Simulation summary

Task: estimate the r²SCAN result for an As_Ge center (site 5 of 6) in monoclinic Ge6C (space group C2/m) (site fraction 1/24).
Answer: N(E) within ~0.4 eV of EF 0.095 states/eV per atom

Task: estimate the r²SCAN result for a v_Zn^{×} center (next to 2 Se and 2 Te) in monoclinic Cd4Zn2Se5Te (space group Cm) (36-atom supercell, elemental reference states).
Answer: defect formation enthalpy ΔHf 3.26 eV

Q: What does LDA give for a Re_In center (site 2 of 2) in ε-InSe (space group P-6m2) (site fraction 1/16) (remark: doubtful)?
A: The M_tot per cell is 0.000 Bohr magnetons and the maximum atom-resolved spin moment is 0.000 Bohr magnetons.

Q: What does r²SCAN give for Re substituting for Ti in rock-salt TiC (space group Fm-3m) (6.25% Re)?
A: The lattice parameter a is 4.321 angstrom, the ⟨d⟩ from the doped site to its 6 NNs is 2.144 angstrom and the ΔV_atom/V_atom is -0.492 %.

Task: estimate the GGA-PBEsol result for CaNiGa4 (space group Pmma).
Answer: compression modulus 73 GPa

Q: What does HSE give for a (100)-oriented triclinic Zn3Sb2 surface (space group P-1) (8.4 Å thin film) (remark: doubtful: it includes the strain energy of another functional's geometry)?
A: The γ_surf is 0.31 J/m².

Task: estimate the r²SCAN result for a Cs_Rb center in elpasolite Rb2NaCrF6 (site fraction 1/6).
Answer: M_tot per cell 9 Bohr magnetons and maximum atom-resolved spin moment 2.550 Bohr magnetons

Task: estimate the GGA-PBEsol result for a La_i^{×} center in trigonal La3SeS2 (space group P-3m1) (24-atom supercell).
Answer: N(E) within ~0.4 eV of EF 0.527 states/eV per atom

Task: estimate the LDA result for a (010)-oriented orthorhombic Sr2SiO4 surface (space group Fddd) (12.7 Å thin film) (remark: doubtful: it includes the strain energy of another functional's geometry).
Answer: γ_surf 1.25 J/m²

Q: What does HSE give for a v_Fe^{×} center (next to 2 Fe, 6 Ni and 4 Pt) in monoclinic Fe4Pt3Ni5 (space group Pm) (24-atom supercell) (remark: doubtful: the cells may be in different spin or electronic states, so their differences needn't come from the stated change)?
A: The N(E) within ~0.4 eV of EF is 0.273 states/eV per atom, the spin polarisation of the electronic states near the Fermi level is -38.80 %, the M_tot per cell is 34.5 Bohr magnetons and the maximum atom-resolved spin moment is 3.498 Bohr magnetons.

Q: What does optB86b-vdW give for a neutral H interstitial in RuNi6Zn (space group P4/mmm) (32-atom cell)?
A: The N(E) within ~0.4 eV of EF is 1.335 states/eV per atom.

Task: estimate the GGA-PBEsol result for monoclinic ScCuSeS (space group Cm).
Answer: mh* (harmonic average over directions) 0.324 m₀, G_Hill 36.78 GPa, E_VRH 96.80 GPa, highest phonon frequency at q = 0 for the cell used in the calculation 346.9 cm-1, ΔE_mix vs. P3m1 ScCuSe2 and P3m1 ScCuS2 0.934 meV per atom and νH 0.316

Task: estimate the PET-OMAD-S (machine-learned potential) result for a Ge_Bi^{×} center in rhombohedral Ge2BiGaTe5 (space group R3m) (36-atom supercell, elemental reference states) (remark: doubtful: it includes the strain energy of another functional's geometry).
Answer: defect formation enthalpy ΔHf 0.43 eV

Task: estimate the r2SCAN+D3(BJ) result for a neutral In vacancy (site 2 of 7) in In7GaTe3Se5 (space group P3m1) (48-atom cell, from the pure elements).
Answer: defect formation enthalpy ΔHf 2.15 eV

Q: What does GGA-PBEsol give for Se substituting for Te (4-fold site) in AuAgTe4 (space group P2/c) (6.25% Se)?
A: The calculated energy gap between occupied and unoccupied states is 0.000 eV.

Task: estimate the HISS result for the (10-10) surface of HfMo2N3 (space group P6322) (4.3 Å film).
Answer: work function Φ 3.23 eV

Experimentally, Zn0.75Mg0.25S (alloy, P63mc) has a band gap of 3.95 eV (film, 300 K, optical transmission).
Q: What does r²SCAN give for cubic MgZn3S4 (space group P-43m)?
A: The calculated width of the largest electronic gap close to EF is 2.941 eV and the calculated energy gap between occupied and unoccupied states is 2.941 eV.

Task: estimate the r²SCAN result for a (100) film of Ni5Ge (about 11 Å thick).
Answer: N(E) within ~0.2 eV of EF 0.891 states/eV per atom, spin polarisation of the electronic states near the Fermi level -56.70 % and maximum atom-resolved spin moment 0.595 Bohr magnetons

Q: What does LDA give for a neutral C vacancy (site 1 of 5) in Nb2Si3C5 (space group P3m1) (40-atom cell, from the pure elements) (remark: doubtful: it includes the strain energy of another functional's geometry)?
A: The defect formation enthalpy ΔHf is 1.84 eV.

Task: estimate the r2SCAN+D3(BJ) result for a C_As^{×} center in hexagonal Ti4C2AsP (space group P-6m2) (32-atom supercell, elemental reference states).
Answer: defect formation enthalpy ΔHf 2.90 eV

Q: What does PBEsol+D3(BJ) give for the (110) surface of Cs5HF4 (space group I4/m) (6.7 Å film) (remark: doubtful: it includes the strain energy of another functional's geometry)?
A: The γ_surf is 0.40 J/m².

Task: estimate the r²SCAN result for a (0001)-oriented rhombohedral MgCu2Zn4 surface (space group R-3m) (12.4 Å thin film).
Answer: average distance from each atom to its closest neighbor 2.487 angstrom, film thickness (nucleus to nucleus) 11.55 angstrom and minimum atomic pair distance r_min 2.457 angstrom

Q: What does GGA-PBEsol give for a v_Cs^{×} center in trigonal Cs2PbF6 (space group P-3m1) (27-atom supercell)?
A: The M_tot per cell is 1 Bohr magnetons and the maximum atom-resolved spin moment is 0.078 Bohr magnetons.

Task: estimate the MACE-MPA-0 (machine-learned potential) result for Ru4Co5 (space group I4/mmm).
Answer: V/N 12.3 Å³ per atom

In the lab, bulk Ag2GeTe3 (phase not stated) shows a band gap of 0.25 eV (existence of the compound disputed).
Task: estimate the r2SCAN+D3(BJ)-ATM result for a (010)-oriented orthorhombic Ag2GeTe3 surface (space group Cmc21) (3.8 Å thin film).
Answer: calculated band gap Eg 1.25 eV

Task: estimate the MACE-MPA-0 (machine-learned potential) result for orthorhombic Ti6CoCu5 (space group Cmm2).
Answer: G_Hill 58.16 GPa, E_VRH 154.2 GPa, νH 0.326, polycrystalline longitudinal sound velocity 5.911 km s⁻¹, vt (polycrystal) 3.006 km s⁻¹ and elastic Debye temperature θD 413.5 K

Task: estimate the WC result for Mg2CdHgTe4 (space group I-4).
Answer: V/N 34.2 Å³ per atom

Task: estimate the r²SCAN result for a (11-20)-oriented hexagonal ZrAgAl surface (space group P-6m2) (6.7 Å thin film).
Answer: average distance from each atom to its closest neighbor 2.745 angstrom, film thickness (nucleus to nucleus) 4.702 angstrom and minimum atomic pair distance r_min 2.624 angstrom

Q: What does GGA-PBEsol give for tetragonal WCo3 (space group I4/mmm)?
A: The calculated band gap Eg is 0.00 eV.

Task: estimate the HSE result for Bi substituting for Te in Cu2CdSiS2Te2 (space group Fmm2) (1 in 8).
Answer: ΔE_sub 1.74 eV

Task: estimate the HSE03 result for a free-standing 2D crystal of tetragonal FeMoO4Cl (space group P4/nmm) (2 ML) (remark: not the ground state).
Answer: calculated band gap Eg 2.58 eV

Task: estimate the HSE result for F substituting for O in CaCuO2 (space group P4/mmm) (1 in 16) (remark: doubtful: it includes the strain energy of another functional's geometry).
Answer: ΔE_sub -1.62 eV